| Formula | Symmetry | Case | Functional | Remark | Result | measured |
|---|---|---|---|---|---|---|
| cubic K<sub>3</sub>BiO<sub>3</sub> | P2<sub>1</sub>3 | - | DFT-r2SCAN | - | cell volume per atom 21.0 A^3/atom | - |
| tetragonal Mg<sub>12</sub>Hg<sub>3</sub>SnTe<sub>16</sub> | P-4m2 | without spin polarization | HSEsol | - | E<sub>form</sub> -0.79 eV per atom | - |
| cubic Ba<sub>2</sub>LuNbO<sub>6</sub> | Fm-3m | - | DFT-HSE06 | - | net spin moment 0.00 Bohr magnetons per atom | - |
| trigonal Tl<sub>2</sub>ReO<sub>5</sub> | P3 | - | DFT-r2SCAN | - | cell volume per atom 19.4 A^3/atom | - |
| cubic CoAl<sub>3</sub>O<sub>6</sub> | Ia-3 | - | DFT-HSE06 | - | cell volume per atom 8.7 A^3/atom | - |
| orthorhombic vanadium dioxyfluoride (VO<sub>2</sub>F) | P2<sub>1</sub>2<sub>1</sub>2<sub>1</sub> | (230) slab | r2SCAN+rVV10 | - | surface energy 0.48 J m⁻² | - |
| rhombohedral Sc<sub>6</sub>Ni<sub>12</sub>IrPt<sub>3</sub>Si<sub>7</sub> | R3m | helium interstitial (He<sub>i</sub>) | DFT-r2SCAN | - | binding energy E<sub>b</sub> of one inserted He atom -0.97 eV; relaxation volume of one He interstitial 1.4 Å³; M<sub>tot</sub>(host cell + one He atom) − M<sub>tot</sub>(host cell) 0.00 Bohr magnetons | - |
| monoclinic NaLi<sub>6</sub>Pb<sub>8</sub>Cl<sub>24</sub> | C2 | - | HSEsol | - | net spin moment 0.00 Bohr magnetons per atom | - |
| Ra7Ba25O32 | R-3m | (01-12) surface | DFT-r2SCAN | - | surface energy 0.73 J m⁻² | - |
| In6Al6SbAs11 | P2221 | interstitial H | the study of a defect (r2SCAN+rVV10, against HSE06's band edges) | - | formation energy of the defect with the Fermi level at mid-gap, under growth conditions that favour it 1.84 eV | - |
| monoclinic ZnSn<sub>3</sub>O<sub>7</sub> | P2/m | - | DFT-HSE06 | - | net spin moment 0.00 Bohr magnetons per atom | - |
| orthorhombic YPd<sub>5</sub>Tl (010) surface | Cmmm | - | DFT-r2SCAN | - | surface energy 0.56 J m⁻² | - |
| tetragonal Zr<sub>3</sub>Pt<sub>2</sub>CuIn<sub>2</sub>Sb | I-4m2 | - | DFT-HSE06 | - | calculated E<sub>g</sub> 0.54 eV | - |
| monoclinic monocalcium aluminate (CaAl<sub>2</sub>O<sub>4</sub>) | P2<sub>1</sub>/m | - | DFT-r2SCAN | - | self-trapping energy E<sub>ST</sub> of a hole 0.69 eV; self-trapped hole level depth 2.29 eV | - |
| hexagonal Zn<sub>2</sub>ScGaO<sub>5</sub> | P6<sub>3</sub>/mmc | - | DFT-r2SCAN | - | E<sub>form</sub> -2.37 eV per atom | - |
| tetragonal Sr<sub>2</sub>CaF<sub>6</sub> (103) surface | I4/mmm | - | r2SCAN+rVV10 | - | surface energy 0.53 J m⁻² | - |
| Sn2Ta2O7 | I-42d | - | DFT-HSE06 | - | cell volume per atom 13.7 A^3/atom | Sn2Ta2O7 (Fd-3m): volume 13.04 Å³/atom (diffraction) |
| orthorhombic Co<sub>2</sub>NiSi | Cmcm | - | DFT-r2SCAN | - | max. atomic moment 1.54 Bohr magnetons; magnetisation μ<sub>0M</sub> 0.00 T; magnitude of the spin polarisation P at the Fermi energy 0.00 %; energy gain of the FM state over the most stable alternative spin configuration -38 meV per magnetic atom | - |
| monoclinic BaH<sub>2</sub>S<sub>4</sub> | P2<sub>1</sub> | - | an optimally tuned hybrid (PBE-based, with a spin-orbit correction) | - | calculated energy difference ΔE<sub>g</sub> between the smallest direct and fundamental band gaps using the optimally tuned (OT) hybrid 0.00 eV | - |
| tetragonal YZr<sub>2</sub>VO<sub>8</sub> | I-42m | - | DFT-r2SCAN | - | E<sub>form</sub> -3.46 eV per atom | - |
| orthorhombic CoZnB | Cmcm | - | DFT-r2SCAN | - | E<sub>form</sub> -0.11 eV per atom | - |
| trigonal Rb<sub>2</sub>Mg<sub>7</sub>Mo<sub>12</sub>O<sub>32</sub> | P3m1 | - | DFT-r2SCAN | - | net spin moment 0.00 Bohr magnetons per atom | - |
| tetragonal KNN (KNaNb<sub>2</sub>O<sub>6</sub>) | P4mm | (001) slab | DFT-r2SCAN | may be polar | surface energy 0.82 J m⁻² | - |
| orthorhombic CsBaAu<sub>3</sub> | Cmcm | - | DFT-r2SCAN | - | cell volume per atom 32.4 A^3/atom | - |